Computed values

Mg3Zn4O7 [Imm2, orthorhombic], F_O (site 4 of 4), 1 in 14
functional: r2SCAN meta-GGA
unit-cell edge length a: 3.252 Å
b-axis length: 22.75 Å
unit-cell edge length c: 4.574 Å
average distance from the dopant site to its 4 nearest neighbors: 2.156 Å
relative change in mean atomic volume: 2.346 %

zero-dimensional perovskite tetracesium lead hexabromide
functional: r2SCAN meta-GGA
unit-cell edge length a: 13.83 Å
unit-cell edge length c: 17.43 Å
experiment: a = 13.695, c = 17.303 Å (single crystal, single-crystal X-ray diffraction)

HfTi3Mo4C8 [P2/m]
functional: r2SCAN meta-GGA
unit-cell edge length a: 5.334 Å
b-axis length: 6.168 Å
unit-cell edge length c: 5.389 Å

ordered CdS0.25Se0.75 [C2/m, monoclinic]
functional: r2SCAN meta-GGA
unit-cell edge length a: 13.20 Å
b-axis length: 3.980 Å
unit-cell edge length c: 6.898 Å
density: 6.689 g/cm³
mean distance to the closest neighbouring atom: 2.777 Å
β (conventional cell): 100.1 °

cobalt antimonate [P-31m, trigonal]
functional: r2SCAN meta-GGA
remark: not the ground state
unit-cell edge length a: 5.189 Å
unit-cell edge length c: 4.454 Å
density: 6.370 g/cm³
mean distance to the closest neighbouring atom: 2.012 Å
shortest interatomic distance d_min: 1.994 Å
experiment: a = 5.132, c = 4.552 Å (powder XRD)

sphalerite (zinc sulfide), Rh_Zn, 6.25% Rh
functional: HSE06 hybrid DFT
unit-cell edge length a: 5.433 Å
average distance from the dopant site to its 4 nearest neighbors: 2.393 Å
relative change in mean atomic volume: 0.413 %

NbIrCo2 [P4/mmm, tetragonal], Fe_Co, 1 in 16
functional: DFT (PBEsol)
unit-cell edge length a: 3.724 Å
unit-cell edge length c: 3.657 Å
average distance from the dopant site to its 12 nearest neighbors: 2.617 Å
relative change in mean atomic volume: 0.082 %

Cs2CuAuCl6 [I4/mmm, tetragonal], F_Cl (next to 1 Au), 1 in 18
functional: r2SCAN meta-GGA
unit-cell edge length a: 7.182 Å
unit-cell edge length c: 10.84 Å
average nearest-neighbor distance at the doped site: 2.010 Å
relative change in mean atomic volume: -1.180 %